crystal	symmetry	method	result	lab value
Cl8 Cr3 V1	#12	r²SCAN+rVV10	maximum on-site magnetic moment 3.44 Bohr magnetons; saturation magnetic polarisation Js 0.31 T	-
KRuO4	I41/a	r2SCAN	maximum on-site magnetic moment 0.37 Bohr magnetons; saturation magnetic polarisation Js 0.00 T	ordered moment 0.57 μB (for Ru, estimated from a single weak magnetic reflection, at 3.5 K, by neutron diffraction, on a powder)
TiNi2Be	R-3m	r2SCAN	maximum on-site magnetic moment 0.77 Bohr magnetons; saturation magnetic polarisation Js 0.00 T; absolute DOS spin polarization at EF 0.0 %; E(lowest non-FM order) − E(FM) -7 meV per magnetic atom	-
As3 Mn2 Ni3	#193	r2SCAN	maximum on-site magnetic moment 3.81 Bohr magnetons; saturation magnetic polarisation Js 0.80 T; absolute DOS spin polarization at EF 5 %; E(lowest non-FM order) − E(FM) 18 meV per magnetic atom	-